Simulation summary

Compound	Space group	Theory	Remark	Enthalpy of formation [eV atom⁻¹]	measured
Zr2Sb	I4/mmm	TM	doubtful: it includes the strain energy of another functional's geometry	-0.77	-
hexagonal perovskite Ba₅Ta₄O₁₅	-	SevenNet-0 (machine-learned potential)	-	-3.06	-
CaLaAgTe₃	P2₁/m	DFT-HSE06	doubtful: it includes the strain energy of another functional's geometry	-1.43	-
BaSrCd4	F-43m	r²SCAN+rVV10	doubtful: it includes the strain energy of another functional's geometry	-0.32	-
Y₃Al₂S₆	C2/m	DFT (LDA)	doubtful: it includes the strain energy of another functional's geometry	-1.66	-
BeHgZnTe₃	Imm2	DFT-r2SCAN	-	-0.37	-
LuAlH₅F	I4mm	PBEsol+D3(BJ)	-	-0.77	-
Y₄Hf₂ZrO₁₂	P1	DFT-PBEsol	-	-3.71	-
Cs2Au4AsP	Amm2	DFT-PBEsol	-	-0.34	-
Ti₄TaV₃N₄	I4mm	SevenNet-0 (machine-learned potential)	-	-1.16	-
InGa₃PSb₃	P1	DFT-PBEsol	doubtful: it relaxed to a cell whose proportions differ from the given one's by over 8%	-0.11	-
KCO₂H	Cmcm	DFT-r2SCAN	-	-1.40	formation enthalpy = -679.7 kJ/mol (298.15 K, critically evaluated thermochemical data)
Au₂GaSb	I4̄2d	DFT-r2SCAN	doubtful: it includes the strain energy of another functional's geometry	-0.04	-
alpha-gallium(II) bromide	-	DFT-r2SCAN	-	-0.97	-
SrSnS₂	Cm	DFT-PBEsol	-	-1.34	-
Pt5In	C2/m	r²SCAN-L	doubtful: it includes the strain energy of another functional's geometry	-0.24	-
HfTe2Se	Pm	HSE06+D3(BJ)	-	-0.90	-
CsKS₂	P6̄2m	DFT-r2SCAN	-	-1.11	-
Li₃AcBi₂	P3̄m1	r²SCAN+SOC	doubtful: it includes the strain energy of another functional's geometry	-0.86	-
Ta5Pt	C2/m	BEEF-vdW	doubtful: it includes the strain energy of another functional's geometry	-0.24	-
Y₂ZnGa₃	P3m1	WC	doubtful: it includes the strain energy of another functional's geometry	-0.65	-
Sc₆Au₅Ga	Cmmm	DFT-r2SCAN	-	-0.85	-
Ta₄Ga₂C	Pbam	DFT-PBEsol	-	-0.37	-
Ru₂CoNiGe₄	Cm	BEEF-vdW	doubtful: it includes the strain energy of another functional's geometry	-0.15	-